Relaxed structures from a DFT study of interstitial Si in LaAlO3 (R-3c)

They can include metastable forms and reference structures, such as a clean host or a free molecule. Learned potentials proposed many of the starting structures, and made any amorphous part.

A periodic cell (Al40La40O120Si, charge +2), relaxed in r2SCAN:
201
Lattice="-2.6844 -4.6495 13.1107 8.0532 7.7492 8.7405 -13.4219 1.5498 4.3702" pbc="T T T"
O 1.414 2.364 3.208
La -5.355 0.006 3.293
O -2.759 -0.023 3.323
La -0.01 0.002 3.28
O -1.256 2.207 3.308
Al -8.089 1.525 4.365
Al -2.697 1.553 4.36
O -9.535 0.891 5.414
O -4.15 0.913 5.43
O 1.205 0.9 5.436
La -5.418 3.098 5.43
O -2.608 3.115 5.399
La -0.019 3.103 5.444
La -2.68 -1.536 5.471
O 2.672 3.123 5.459
O -6.846 0.697 5.552
O -1.47 0.709 5.551
Al -5.385 -0.005 6.562
Al -0.017 0.013 6.563
Al 2.649 4.661 6.572
O -9.294 -0.745 7.531
O -4.071 3.724 7.509
O -6.693 3.863 7.527
O -3.919 -0.691 7.559
La -8.104 1.533 7.641
La -2.739 1.566 7.609
O 4.096 3.935 7.577
O -1.314 3.968 7.616
O -6.616 -0.91 7.699
O -1.234 -0.886 7.7
O -10.8 1.506 7.705
O -5.454 1.478 7.708
O -0.116 1.542 7.717
O -9.341 3.77 7.711
O 2.638 6.193 7.677
La 5.325 6.222 7.672
O 1.403 3.819 7.761
Al -2.692 -1.521 8.737
Al -5.492 3.038 8.7
Al 0.023 3.077 8.729
Al -10.773 3.094 8.757
La -3.35 5.034 9.312
O 1.188 7.028 9.746
O -4.141 -2.183 9.781
O -13.371 0.028 9.798
La -10.754 0 9.835
O -8.056 0.021 9.788
La -5.406 -0.004 9.827
La 0.008 -0.031 9.835
O -2.633 0.094 9.758
O -6.853 2.387 9.772
La 2.718 4.646 9.848
La -8.112 4.653 9.836
O -5.604 4.685 9.783
O 5.384 4.674 9.817
O 6.567 7.102 9.777
O -1.465 -2.338 9.948
O 1.293 2.219 9.907
O -9.533 2.272 9.936
O -4.117 2.356 9.901
O -1.498 6.901 9.9
O 3.884 6.893 9.938
O -1.316 2.477 9.984
O -0.015 4.536 10.003
Si -1.579 4.041 10.77
Al -5.385 -3.078 10.934
Al -8.078 1.541 10.919
Al -2.693 1.508 10.937
Al 0.028 6.232 10.938
Al 5.362 6.206 10.937
Al -5.491 6.254 10.972
O -3.933 -3.809 11.918
O -6.616 0.832 11.921
O -3.95 5.467 11.882
O 1.502 5.506 11.936
La -8.067 -1.551 12.026
La -2.694 -1.561 12.037
La -13.424 -1.518 12.001
O -10.794 -1.546 12.028
O -1.236 0.75 11.957
O -11.982 0.875 11.953
La -10.733 3.098 12.025
O -8.085 3.086 12.035
La -5.419 3.121 11.984
O -2.48 3.096 12.027
La -2.733 7.761 11.984
O -5.384 -1.552 12.051
O -9.294 0.677 12.08
O -3.925 0.743 12.077
O 1.466 0.665 12.111
O 2.7 3.06 12.069
O -1.134 5.127 12.082
O -6.642 5.345 12.106
O 4.166 5.303 12.098
O -5.43 7.73 12.082
O -0.103 7.662 12.083
La 0.331 2.846 12.25
Al -0.01 -0.078 13.144
Al -10.739 0.001 13.108
Al -5.376 0.01 13.101
Al -8.064 4.653 13.115
Al 2.731 4.675 13.131
Al -2.711 4.651 13.163
O -12.194 -0.662 14.15
O -6.827 -0.689 14.135
O -4.136 3.932 14.077
O -2.634 6.232 14.103
La -10.75 -3.086 14.193
O -8.037 -3.107 14.188
La -5.385 -3.088 14.2
O -2.658 -3.072 14.154
O -1.447 -0.697 14.171
O -10.672 1.54 14.194
La -8.042 1.543 14.185
La -2.679 1.525 14.239
O 0.036 1.538 14.22
O -5.35 1.561 14.169
O -9.48 3.966 14.15
O 1.258 3.967 14.179
La -5.392 6.205 14.208
La 0.018 6.187 14.24
O 2.737 6.228 14.181
O -9.517 -0.877 14.268
O -4.127 -0.821 14.274
La 2.739 1.521 14.268
O -6.813 3.813 14.271
O 3.913 3.807 14.314
O -4.16 8.463 14.302
O -1.467 3.811 14.366
Al -13.434 -1.553 15.297
Al -8.073 -1.568 15.284
Al -2.696 -1.562 15.295
Al -10.677 3.059 15.274
Al -5.371 3.095 15.269
Al -2.7 7.739 15.285
Al -0.011 3.093 15.365
O -11.986 -2.309 16.27
O -6.625 -2.259 16.301
O -9.275 2.382 16.303
O -3.91 2.396 16.279
O 1.456 2.369 16.3
O -6.584 7.061 16.283
O -9.321 -2.468 16.429
O -14.675 -2.445 16.437
La -10.745 -0.037 16.379
O -8.138 -0.033 16.384
La -5.383 -0.005 16.351
O -2.721 -0.025 16.407
La -0.015 -0.02 16.411
O -6.608 2.229 16.423
La -8.037 4.644 16.379
O -5.401 4.636 16.379
La -2.687 4.645 16.42
La 2.682 4.649 16.403
O 5.313 4.65 16.425
O -3.908 6.84 16.425
O -13.429 -0.064 16.451
O -1.227 2.199 16.486
O -0.024 4.607 16.461
Al -8.051 1.537 17.436
Al -2.693 1.544 17.483
Al 2.646 1.567 17.514
Al -5.368 6.207 17.463
Al -0.015 6.193 17.491
O -10.746 -1.532 18.505
O -9.506 0.868 18.523
O -4.14 0.861 18.466
O 1.19 0.88 18.511
La -5.387 3.118 18.536
O 2.677 3.163 18.531
O -6.837 5.545 18.478
O -1.473 5.521 18.508
La -13.45 -1.576 18.583
O -6.827 0.691 18.567
O -8.031 3.108 18.557
O -2.676 3.111 18.564
La -0.015 3.109 18.604
O -12.195 0.709 18.688
O -1.493 0.704 18.689
O -4.155 5.357 18.65
O 1.217 5.399 18.696
Al -5.381 0 19.535
Al -10.785 -0.039 19.662
Al -8.047 4.687 19.663
Al -2.699 4.664 19.666
La -8.206 1.598 20.63
O -5.427 1.672 20.585
O -6.596 4.021 20.64
La -2.735 1.569 20.732
O -1.246 3.95 20.677
O -10.76 1.52 20.802
O -9.299 3.778 20.824
O -3.907 3.815 20.834
O 1.44 3.785 20.836
Al -5.376 3.218 21.803
Al -0.022 3.095 21.857
Al 5.343 3.103 21.855
O -6.925 2.534 22.849
La -8.093 4.699 22.937
O -5.358 4.707 22.895
O -9.584 2.323 23.091

A periodic cell (Al16La16O48Si, charge +2), relaxed in r2SCAN with forces of up to 0.23 eV/Å left:
81
Lattice="-5.3688 3.0997 8.7405 -5.3688 -3.0997 -8.7405 0 -6.1993 8.7405" pbc="T T T"
La -5.623 -3.092 -5.333
O -5.257 -4.606 -3.394
O -6.805 -2.383 -3.219
O -4.118 -2.14 -3.228
Al -5.377 -3.094 -2.179
O -3.976 -3.768 -1.165
La -2.642 -1.544 -1.152
La -5.381 -6.222 -1.11
O -6.631 -4.052 -1.15
La -8.066 -1.562 -1.142
O -5.562 -1.589 -0.96
Al -2.695 -4.487 -0.072
Al -8.015 -4.68 -0.02
O -7.932 -3.092 0.929
O -5.476 -7.722 1.009
O -4.015 -5.355 1.013
O -2.695 -3.002 0.993
O -1.522 -0.641 1.001
O -6.733 -5.455 1.135
La -5.306 -3.184 1.054
O -4.258 -0.811 1.211
O -7.168 -0.545 1.238
O -9.634 -0.99 1.347
Si -8.606 0.194 1.882
Al -5.312 -6.256 2.146
Al -2.718 -1.557 2.152
Al -7.991 -2.003 2.285
O -6.513 -2.314 3.148
O -1.209 -2.294 3.137
O -6.695 -7.07 3.299
O -4.021 -6.902 3.321
La -7.989 -4.842 3.281
O -5.379 -4.705 3.269
La -2.684 -4.667 3.268
O -9.225 -2.724 3.318
O -3.889 -2.47 3.316
O -2.747 -0.066 3.331
La -5.352 0 3.284
O -8.293 -0.247 3.453
Al -5.35 -3.14 4.327
Al -2.716 -7.704 4.369
Al -2.731 1.526 4.38
O -6.821 -3.812 5.344
O -8.037 -6.217 5.428
La -5.356 -6.195 5.409
O -2.559 -6.135 5.356
O -1.459 -3.7 5.423
O -5.332 -1.547 5.4
O -4.112 0.85 5.438
O -4.123 -3.938 5.535
La -8.073 -1.591 5.491
La -2.686 -1.58 5.453
O -6.79 0.737 5.462
O -9.548 -3.995 5.58
Al -8.068 -4.68 6.464
Al -2.656 -4.663 6.518
Al -5.371 0.008 6.527
O -1.216 -5.383 7.49
O -6.566 -5.335 7.51
O -8.11 -2.974 7.486
La -5.241 -3.017 7.523
O -3.879 -5.612 7.618
O -6.644 -0.805 7.625
O -3.957 -0.784 7.559
O -2.757 -3.177 7.703
O -5.372 1.527 7.704
O -9.238 -5.544 7.76
Al -5.281 -6.166 8.648
Al -0.052 -6.163 8.712
La -7.614 -4.149 9.362
O -5.253 -4.563 9.68
La -2.661 -4.638 9.81
La -5.405 -0.054 9.81
O -4.045 -2.199 9.863
O -6.685 -2.12 9.893
Al -5.31 -3.092 10.944
O -6.69 -4.08 11.899
O -3.982 -3.902 11.955
O -5.473 -1.685 12.135
Al -5.362 -0.059 13.098
La -5.38 -3.115 14.188

A periodic cell (Al16La16O48Si, charge +4), relaxed in r2SCAN with forces of up to 0.13 eV/Å left:
81
Lattice="-5.3688 3.0997 8.7405 -5.3688 -3.0997 -8.7405 0 -6.1993 8.7405" pbc="T T T"
Al -5.368 -3.09 -8.701
La -5.428 -3.051 -5.431
Al -5.359 -6.217 -4.282
Al -2.65 -1.538 -4.285
O -5.442 -4.57 -3.281
O -4.111 -2.3 -3.278
O -6.822 -2.232 -3.2
Al -5.518 -3 -2.173
La -8.102 -1.505 -1.191
O -6.746 -3.842 -1.079
O -5.365 -1.516 -1.082
La -5.483 -6.252 -0.992
O -4.11 -3.838 -0.975
La -2.692 -1.408 -1.01
Al -2.641 -4.662 0.166
O -8.299 -3.004 0.893
O -6.904 -0.607 0.876
O -5.492 -7.684 1.036
La -5.265 -3.143 0.955
O -1.443 -0.717 1.021
O -4.03 -5.434 1.114
O -2.701 -3.079 1.123
O -6.731 -5.297 1.192
O -4.126 -0.783 1.194
O -9.543 -0.668 1.361
Al -8.08 -1.519 1.888
Al -5.331 -6.215 2.211
Al -2.638 -1.553 2.211
O -6.449 -2.437 2.735
O -3.911 -7.213 3.162
La -8.079 -4.816 3.165
O -1.07 -2.298 3.159
La -5.21 0.133 3.169
O -6.639 -6.98 3.333
La -2.589 -4.689 3.302
O -2.601 -0.021 3.32
O -5.158 -4.774 3.413
O -3.805 -2.39 3.429
O -8.834 -2.41 3.548
O -7.671 -0.382 3.546
Si -7.197 -2.004 4.062
Al -5.123 -3.225 4.326
O -6.978 -3.478 4.998
O -5.834 -1.467 5.024
O -8.165 -6.084 5.376
O -2.825 -6.1 5.386
O -1.474 -3.803 5.384
O -4.149 0.814 5.372
La -5.348 -6.231 5.479
La -2.635 -1.528 5.485
O -9.566 -3.788 5.729
O -4.181 -3.761 5.713
O -6.835 0.938 5.725
La -8.42 -1.345 6.044
Al -8.15 -4.619 6.575
Al -2.71 -4.62 6.567
Al -5.434 0.082 6.563
O -6.596 -5.296 7.367
O -4.084 -0.932 7.377
O -1.263 -5.464 7.519
O -3.937 -5.449 7.74
O -7.989 -3.083 7.729
La -5.375 -3.087 7.724
O -2.583 -3.138 7.735
O -6.704 -0.79 7.727
O -9.295 -5.472 7.78
O -5.238 1.509 7.767
Al -5.402 -6.157 8.694
Al -2.727 -1.521 8.698
La -8.066 -4.597 9.818
O -5.45 -4.601 9.769
La -2.668 -4.649 9.803
O -4.088 -2.283 9.764
La -5.417 0.01 9.809
O -6.731 -2.283 9.99
Al -5.355 -3.092 10.933
O -3.938 -3.911 11.871
O -6.622 -3.942 12.111
O -5.229 -1.563 12.11
Al -2.695 -4.622 13.097
La -5.387 -3.076 14.23

A periodic cell (Al40La40O120Si, charge +4), relaxed in r2SCAN:
201
Lattice="-2.6844 -4.6495 13.1107 8.0532 7.7492 8.7405 -13.4219 1.5498 4.3702" pbc="T T T"
La -5.226 0.111 3.161
O 1.416 2.358 3.16
O -2.636 -0.043 3.315
La -0.046 0.032 3.283
O -1.259 2.263 3.338
Al -2.696 1.558 4.358
Al -8.036 1.591 4.456
O -9.506 0.82 5.439
O -4.184 0.788 5.357
O 1.235 0.856 5.411
O -2.809 3.138 5.372
La -0.003 3.094 5.431
O 2.661 3.142 5.386
La -2.613 -1.536 5.456
La -5.369 3.125 5.467
O -12.226 0.792 5.582
O -1.457 0.803 5.574
O -6.877 0.879 5.722
Al 2.683 4.651 6.485
Al -0.016 0.004 6.553
Al -10.892 0.086 6.608
Al -5.43 0.081 6.579
O -4.043 -0.916 7.376
O -1.268 3.784 7.443
O -6.639 3.841 7.52
O 4.16 3.893 7.483
La -2.684 1.55 7.633
O 2.725 6.159 7.64
La 5.39 6.226 7.625
O -6.673 -0.839 7.726
O -1.306 -0.839 7.682
O 0.053 1.478 7.714
O -10.779 1.569 7.688
O -9.315 3.817 7.704
O -3.944 3.805 7.706
O 1.445 3.789 7.665
O -9.444 -0.649 7.777
O -5.277 1.494 7.758
La -8.08 1.676 7.764
Al -2.713 -1.563 8.72
Al -10.767 3.118 8.74
Al -5.365 3.106 8.748
Al -0.009 3.087 8.682
Al -8.059 -1.547 8.91
La 2.82 4.571 9.599
O -0.18 4.714 9.636
O -4.145 -2.249 9.747
O -2.823 0.056 9.686
O -1.433 2.361 9.744
O 5.364 4.668 9.743
O 1.177 7.104 9.663
O 6.586 7.062 9.731
La 0.006 -0.056 9.774
O -8.052 0.035 9.85
O -13.493 0.052 9.771
O -6.803 2.405 9.773
La -2.735 4.606 9.77
La -8.045 4.677 9.824
O -5.399 4.703 9.767
La -10.775 0.004 9.863
La -5.378 0.018 9.87
O -9.494 2.307 9.926
O 1.284 2.378 9.926
O 3.908 6.926 9.929
O -6.815 -2.338 9.987
O -1.433 -2.256 9.976
O -4.114 2.382 9.985
O -1.503 7.043 10.088
Al -0.036 6.203 10.622
Al -5.371 -3.102 10.931
Al -2.702 1.528 10.893
Al -8.054 1.551 10.948
Al -5.353 6.2 10.912
Al 5.391 6.178 10.902
O 1.652 5.205 11.489
O -1.26 0.668 11.827
O -12.029 0.731 11.911
O -6.606 0.794 11.924
La -0.034 2.871 11.889
O -3.758 5.441 11.87
La -2.691 -1.553 12.008
O 1.418 0.682 12.043
La -10.747 3.065 11.992
O -8.012 3.064 12.049
La -5.371 3.084 12.022
O -10.703 -1.596 12.094
O -5.325 -1.585 12.068
La -8.054 -1.546 12.058
O -9.317 0.708 12.089
O -3.925 0.712 12.071
O 2.844 2.934 12.145
O -2.548 3.065 12.086
O -6.539 5.317 12.089
O 4.238 5.306 12.127
O -5.313 7.69 12.078
La -2.764 7.789 12.053
O -0.778 5.264 12.258
O 0.38 7.275 12.269
Si 0.85 5.66 12.783
Al 2.927 4.491 13.025
Al -2.704 -4.641 13.102
Al -10.745 -0.001 13.114
Al -5.365 0.001 13.113
Al 0 -0.034 13.093
Al -8.009 4.623 13.079
Al -2.689 4.604 13.183
O 2.216 6.228 13.744
O 1.037 4.225 13.764
O -8.093 -3.063 14.129
O -2.732 -3.05 14.134
La -10.74 -3.046 14.146
O -6.809 -0.7 14.14
O -1.434 -0.696 14.121
O -10.813 1.59 14.112
O -0.065 1.655 14.072
O -9.467 3.923 14.105
O -4.166 3.962 14.106
La -5.343 -3.083 14.165
O -12.155 -0.739 14.172
La -8.042 1.534 14.18
La -2.703 1.526 14.196
La 2.703 1.466 14.201
O -5.382 1.576 14.153
La -5.389 6.199 14.202
O -2.725 6.264 14.189
O -9.483 -0.764 14.336
O -4.125 -0.775 14.307
O -6.804 3.845 14.312
O -1.542 3.905 14.448
O 3.85 3.952 14.44
La -0.352 6.439 14.779
Al -13.427 -1.577 15.295
Al -8.053 -1.548 15.296
Al -2.697 -1.539 15.281
Al -10.71 3.067 15.269
Al -5.367 3.077 15.28
Al -0.097 3.113 15.285
O 1.46 2.434 16.12
O -11.956 -2.551 16.239
O -6.618 -2.364 16.232
O -9.295 2.216 16.209
O -6.585 6.979 16.226
O -3.916 2.341 16.251
La -7.971 4.58 16.342
La -10.739 0.003 16.369
La -5.376 -0.015 16.372
O -2.669 -0.024 16.408
La -0.024 -0.002 16.374
O -6.614 2.233 16.448
O -5.347 4.595 16.447
O 0.009 4.663 16.449
O -9.316 -2.476 16.456
O -14.668 -2.408 16.453
O -13.312 -0.121 16.491
O -7.996 -0.097 16.49
O -1.223 2.235 16.475
La -2.797 4.606 16.476
O 5.447 4.575 16.482
La 2.666 4.658 16.466
O -3.97 6.903 16.471
Al -8.056 1.532 17.469
Al -2.695 1.536 17.452
Al 2.684 1.563 17.454
Al -5.395 6.207 17.479
O 1.21 0.881 18.42
O -10.845 -1.458 18.476
O -9.492 0.841 18.51
O -4.141 0.839 18.483
O -2.744 3.126 18.52
O 2.623 3.145 18.488
O -8.152 3.173 18.462
O -6.853 5.513 18.485
O -1.462 5.494 18.539
La -13.452 -1.523 18.592
La -5.396 3.074 18.574
La -0.011 3.095 18.573
O -12.182 0.84 18.708
O -6.817 0.827 18.726
O -1.462 0.758 18.66
O -4.151 5.421 18.709
Al -5.381 -0.011 19.647
Al -10.754 0.015 19.658
Al -8.068 4.648 19.666
Al -2.691 4.646 19.682
La -2.697 1.538 20.634
O -6.608 3.822 20.582
O -1.219 3.883 20.597
O 4.131 3.864 20.607
O -10.699 1.525 20.803
La -8.063 1.557 20.765
O -9.285 3.784 20.83
O 1.462 3.787 20.833
La -5.393 6.183 20.757
O -5.275 1.479 20.851
O -3.913 3.78 20.854
Al -0.006 3.094 21.807
Al -5.381 3.098 21.854
O -5.468 4.715 22.842
O -6.834 2.408 22.853
La -8.052 4.647 22.925
O -9.521 2.326 23.081

A periodic cell (Al16La16O48Si, charge +4), relaxed in r2SCAN with forces of up to 0.16 eV/Å left:
81
Lattice="-5.3688 3.0997 8.7405 -5.3688 -3.0997 -8.7405 0 -6.1993 8.7405" pbc="T T T"
La -5.349 -3.044 -5.454
O -5.36 -4.55 -3.459
O -4.084 -2.161 -3.283
O -6.771 -2.302 -3.197
Al -5.438 -3.168 -2.208
O -6.715 -4.167 -1.17
O -4.001 -3.994 -1.249
La -2.772 -1.972 -1.227
La -5.309 -6.225 -1.113
La -8.018 -1.52 -1.1
O -5.486 -1.775 -0.951
Al -8.061 -4.532 0.042
Al -5.387 -0.07 0.031
Al -10.598 -0.036 -0.04
O -1.747 -0.413 0.683
O -8.082 -2.972 0.946
O -5.462 -7.681 0.976
O -4.096 -5.35 1.037
O -2.708 -3.058 0.963
O -6.893 -0.604 1.037
La -5.401 -3.103 1.096
O -6.823 -5.378 1.18
O -4.281 -0.854 1.294
O -9.601 -0.766 1.291
Al -2.758 -1.488 2.108
Al -5.357 -6.174 2.17
Al -8.087 -1.52 2.162
La -2.708 -4.603 3.032
O -1.21 -2.159 2.97
O -6.635 -2.331 3.113
O -3.971 -6.977 3.178
O -6.666 -6.975 3.344
O -5.319 -4.672 3.34
O -9.275 -2.453 3.286
O -3.886 -2.417 3.329
La -5.449 -0.008 3.252
O -2.68 0.058 3.28
La -8.028 -4.542 3.351
O -8.059 -0.06 3.372
Al -5.378 -3.047 4.316
Al -0.002 -3.027 4.272
Al -8.041 -7.708 4.464
O -2.689 -5.855 5.345
O -1.53 -3.561 5.279
O -5.429 -1.443 5.304
O -8.041 -6.139 5.431
O -6.793 -3.765 5.395
La -8.058 -1.611 5.389
La -2.737 -1.347 5.354
La -5.384 -6.203 5.457
O -9.521 -3.887 5.547
O -4.058 0.84 5.462
O -6.768 0.9 5.542
O -4.153 -3.745 5.61
Si -2.72 -4.358 6.026
Al -5.355 -0.02 6.539
Al -8.021 -4.668 6.569
O -0.852 -5.526 7.284
O -6.508 -5.423 7.501
O -3.965 -0.999 7.5
O -2.607 -3.82 7.64
O -6.685 -0.893 7.595
O -3.924 -5.93 7.665
O -8.031 -3.185 7.696
La -5.44 -3.09 7.683
O -9.138 -5.563 7.785
O -5.262 1.384 7.799
Al -2.317 -5.557 8.108
Al -8.067 -1.619 8.687
La -8.055 -4.655 9.833
O -5.31 -4.58 9.761
O -6.772 -2.313 9.844
O -4.06 -2.248 9.802
La -5.35 -0.006 9.803
La -2.776 -4.337 10.296
Al -5.439 -3.053 10.908
O -6.688 -3.921 12.006
O -5.457 -1.534 12.029
O -4.026 -3.785 12.05
Al -8.058 -4.65 13.052
La -5.302 -3.145 14.067

A periodic cell (Al16La16O48Si, charge +4), relaxed in r2SCAN with forces of up to 0.15 eV/Å left:
81
Lattice="-5.3688 3.0997 8.7405 -5.3688 -3.0997 -8.7405 0 -6.1993 8.7405" pbc="T T T"
La -4.951 -3.139 -5.324
O -5.324 -4.63 -3.368
O -6.707 -2.29 -3.184
O -3.997 -2.28 -3.212
Al -5.349 -3.103 -2.157
La -5.323 -6.203 -1.134
O -6.689 -3.964 -1.107
O -4.008 -3.914 -1.104
La -8.047 -1.533 -1.074
La -2.63 -1.52 -1.105
O -5.311 -1.612 -0.919
O -5.092 -7.596 0.881
La -5.548 -3.244 1.006
O -8.008 -3.077 1.042
O -2.527 -3.142 0.988
O -6.768 -5.481 1.095
O -9.33 -0.758 1.13
O -1.289 -0.359 1.056
O -4.051 -5.253 1.222
O -6.615 -0.733 1.168
O -3.685 -0.852 1.497
Al -5.346 -6.273 2.124
Si -2.999 -2.184 2.165
Al -7.987 -1.588 2.18
Al -2.129 -0.084 2.523
O -6.858 -7.717 2.973
O -4.077 -2.833 3.137
O -1.644 -1.847 3.05
O -9.432 -2.398 3.228
O -6.684 -2.41 3.247
O -4.027 -7.053 3.286
La -2.668 -4.935 3.326
La -8.102 -4.659 3.288
La -5.473 0.033 3.317
O -5.66 -4.963 3.431
O -8.009 -0.086 3.384
O -3.209 -0.046 3.836
Al -10.675 -3.152 4.426
Al -5.433 -3.211 4.395
Al -7.993 1.524 4.438
Al -2.766 1.594 4.502
O -7.818 -6.098 5.302
O -1.451 -3.713 5.337
O -2.613 -6.196 5.432
O -5.23 -1.502 5.36
La -5.352 -6.243 5.516
O -9.435 -3.954 5.472
O -4.123 -3.987 5.483
La -7.99 -1.575 5.547
O -6.708 0.761 5.522
O -6.765 -3.707 5.565
La -2.686 -1.554 5.563
O -4.074 1.115 5.754
Al -8.037 -4.68 6.535
Al -2.681 -4.635 6.47
Al -5.362 0.037 6.593
O -9.318 -5.626 7.526
O -1.26 -5.277 7.522
O -6.67 -5.42 7.628
La -5.429 -3.062 7.607
O -2.797 -3.075 7.601
O -6.693 -0.934 7.591
O -3.946 -5.565 7.681
O -8.186 -3.201 7.722
O -4.023 -0.724 7.651
O -5.546 1.498 7.831
Al -5.414 -6.174 8.705
Al -10.672 -6.121 8.713
Al -8.07 -1.634 8.728
Al -2.727 -1.506 8.711
La -2.794 -4.368 9.515
La -8.015 -4.67 9.781
O -5.232 -4.68 9.813
O -6.75 -2.438 9.811
O -4.069 -2.236 9.827
La -5.293 0.009 9.802
Al -5.374 -3.095 10.921
O -6.708 -3.96 11.996
O -5.552 -1.461 11.97
O -4.037 -3.746 12.068
La -5.365 -3.099 14.237

A periodic cell (Al16La16O48Si), relaxed in r2SCAN with forces of up to 0.25 eV/Å left:
81
Lattice="-5.3688 3.0997 8.7405 -5.3688 -3.0997 -8.7405 0 -6.1993 8.7405" pbc="T T T"
La -5.343 -3.068 -5.473
Al -2.679 -1.575 -4.317
O -6.705 -2.423 -3.357
O -4.016 -2.365 -3.317
O -5.275 -4.705 -3.147
Al -5.343 -3.088 -2.185
La -8.041 -1.607 -1.159
O -5.369 -1.472 -1.221
La -5.353 -6.193 -1.071
O -6.711 -3.802 -1.052
La -2.682 -1.548 -1.079
O -4.011 -3.754 -1.019
Al -8.053 -4.641 0.026
Al -2.678 -4.622 -0.004
Al -5.297 -0.025 -0.021
Al -0.065 -0.017 -0.016
O -6.719 -5.523 1.03
O -4.106 -5.42 1.006
O -9.431 -0.953 0.995
O -6.657 -0.911 1.04
O -4.008 -0.869 1.009
La -5.342 -3.107 1.103
O -1.343 -0.812 1.061
O -5.308 -7.833 1.199
O -7.997 -3.197 1.234
O -2.632 -3.131 1.214
Al -5.408 -6.174 2.176
Al -8.054 -1.596 2.216
Al -2.681 -1.465 2.16
Si -2.696 -6.222 2.252
O -2.736 0.132 3.144
O -5.427 -4.528 3.19
O -8.104 0.079 3.156
O -6.697 -6.905 3.307
La -8.053 -4.643 3.274
O -9.391 -2.247 3.32
O -4.08 -2.154 3.329
La -5.388 0.034 3.269
O -4.037 -6.832 3.399
O -6.726 -2.186 3.372
O -1.299 -2.11 3.375
La -2.68 -4.087 3.651
Al -8.05 -7.727 4.352
Al -10.669 -3.05 4.393
Al -5.438 -3.041 4.397
O -9.365 -3.953 5.349
O -6.743 -3.886 5.397
O -6.712 0.681 5.383
O -4.019 0.737 5.437
O -8 -6.262 5.523
La -5.357 -6.153 5.467
O -4.112 -3.919 5.536
La -8.048 -1.534 5.48
La -2.692 -1.467 5.533
O -2.634 -6.25 5.61
O -1.262 -3.876 5.56
O -5.351 -1.596 5.597
Al -8.055 -4.629 6.464
Al -2.678 -4.638 6.649
Al -5.391 0.019 6.561
O -9.476 -5.4 7.543
O -8.102 -3.04 7.533
O -5.467 1.636 7.524
O -6.617 -5.362 7.563
O -2.735 -2.996 7.578
O -3.993 -5.366 7.727
La -5.378 -3.102 7.654
O -6.737 -0.698 7.672
O -4.035 -0.647 7.743
O -1.366 -5.301 7.774
La -8.051 -5.173 9.439
O -6.612 -2.373 9.682
La -2.685 -4.62 9.836
O -4.005 -2.374 9.822
La -5.396 -0.009 9.843
O -5.329 -4.737 9.931
Al -5.336 -3.074 10.918
O -5.412 -1.432 11.924
O -6.69 -3.809 12.1
O -4.038 -3.754 12.09
La -5.381 -3.067 14.197

A periodic cell (Al16La16O48Si, charge +1, atomic moments summing to 0.7 μB), relaxed in r2SCAN with forces of up to 0.11 eV/Å left:
81
Lattice="-5.3688 3.0997 8.7405 -5.3688 -3.0997 -8.7405 0 -6.1993 8.7405" pbc="T T T"
La -5.391 -3.104 -5.458
Al -2.734 -1.544 -4.323
O -6.605 -2.338 -3.38
O -5.33 -4.714 -3.189
O -3.956 -2.406 -3.229
Al -5.377 -3.092 -2.17
La -5.468 -6.166 -1.128
O -6.817 -3.824 -1.142
La -2.712 -1.558 -1.078
La -8.075 -1.547 -1.067
O -5.454 -1.504 -1.132
O -4.127 -3.798 -0.959
Al -2.707 -4.599 -0.015
Al -5.378 -0.015 -0.024
Al -0.078 -0.042 -0.017
O -6.685 -5.49 0.96
O -9.403 -0.881 0.961
O -4.001 -0.848 1.048
La -5.378 -3.104 1.12
O -2.604 -3.15 1.139
O -1.316 -0.856 1.096
O -6.729 -0.761 1.123
O -5.423 -7.814 1.191
O -4.045 -5.384 1.157
O -7.967 -3.159 1.196
Al -5.451 -6.173 2.222
Al -8.099 -1.594 2.187
Al -2.627 -1.608 2.155
Si -6.641 0.705 2.303
O -8.188 0.119 3.107
O -6.828 -6.882 3.244
O -5.532 -4.6 3.209
O -2.571 0.039 3.212
La -8.079 -4.656 3.288
La -2.718 -4.664 3.277
O -3.988 -2.479 3.251
O -9.446 -2.276 3.263
O -4.158 -6.892 3.436
O -1.357 -2.301 3.361
O -6.749 -2.234 3.416
La -4.834 -0.331 3.74
Al -8.002 -7.709 4.409
Al -5.399 -3.195 4.406
O -9.363 -3.952 5.333
O -6.641 0.687 5.335
O -4.018 -4.038 5.367
O -2.595 -6.278 5.544
O -8 -6.245 5.54
La -5.403 -6.205 5.49
O -6.696 -3.922 5.503
O -1.318 -3.919 5.508
La -8.048 -1.552 5.457
La -2.596 -1.617 5.527
O -3.886 0.734 5.643
O -5.273 -1.69 5.652
Al -8.079 -4.656 6.506
Al -2.715 -4.679 6.565
Al -5.401 -0.005 6.648
O -8.189 -3.021 7.541
O -9.528 -5.392 7.564
O -4.096 -5.402 7.645
O -2.802 -3.042 7.564
O -6.826 -0.72 7.588
O -5.504 1.608 7.557
O -6.792 -5.363 7.723
La -5.397 -3.122 7.677
O -1.445 -5.358 7.773
O -4.146 -0.705 7.86
Al -2.718 -1.551 8.764
La -8.448 -4.439 9.526
O -6.667 -2.352 9.695
O -5.381 -4.698 9.897
La -2.704 -4.668 9.854
O -3.97 -2.406 9.907
La -5.4 -0.009 9.858
Al -5.372 -3.074 10.926
O -6.869 -3.853 11.883
O -5.464 -1.537 11.962
O -4.119 -3.875 12.166
Al -5.373 -0.022 13.111
La -5.384 -3.133 14.199
